Calculated properties

GW (G0W0 from r²SCAN) gives vanadium on the S site (4-fold site) in MgS2O7 in P-1 (1 out of 8) (remark: doubtful) a calculated max. energy gap near EF of 3.689 eV. CAM-B3LYP gives Ga2S3 in Cm a calculated max. energy gap near EF of 5.248 eV and a calculated energy gap between occupied and unoccupied states of 5.248 eV. As measured, Ga2S3 (Cc) has a band gap of 3.2 eV. HISS gives Sb(In) in ZnGaInO4 in R3m (1 out of 4) a calculated max. energy gap near EF of 2.209 eV and a calculated energy gap between occupied and unoccupied states of 2.209 eV. Measurements on undoped ZnGaInO4 (R-3m) find a band gap of 3.27 eV (powder, optical gap). r²SCAN+rVV10 predicts that NaHSe in Ama2 has a calculated max. energy gap near EF of 3.047 eV and a calculated energy gap between occupied and unoccupied states of 3.047 eV. DD-r²SCANH predicts that a neutral O vacancy (site 2 of 4) in NaNbO3 in Pmc21 (40-atom cell) (remark: doubtful: a label or description may not fit the structure that was computed) has a calculated max. energy gap near EF of 3.476 eV. When NaNbO3 (Pmc21) is measured, the optical gap is 3.52 eV (at an unstated temperature, from a diffuse-reflectance Tauc plot, on a powder). DD-RSH-CAM predicts that Si(Ge) in Ge3P4 in P-43m (1 out of 24) has a calculated max. energy gap near EF of 0.738 eV and a calculated energy gap between occupied and unoccupied states of 0.738 eV. DFT-r2SCAN predicts that Se(O) (next to 2 Ge and 1 Ti) in TiGeO4 in Pmc2_1 (1 out of 16) has a calculated max. energy gap near EF of 2.857 eV and a calculated energy gap between occupied and unoccupied states of 2.857 eV. DFT-HSE06 gives Te(Ta) in beta-TaNO in P2_1/c (x_Te = 12.5%) a calculated max. energy gap near EF of 1.616 eV and a calculated energy gap between occupied and unoccupied states of 0.000 eV. As measured, undoped TaNO (P21/c) has a band gap of 2.4 eV (powder, diffuse reflectance).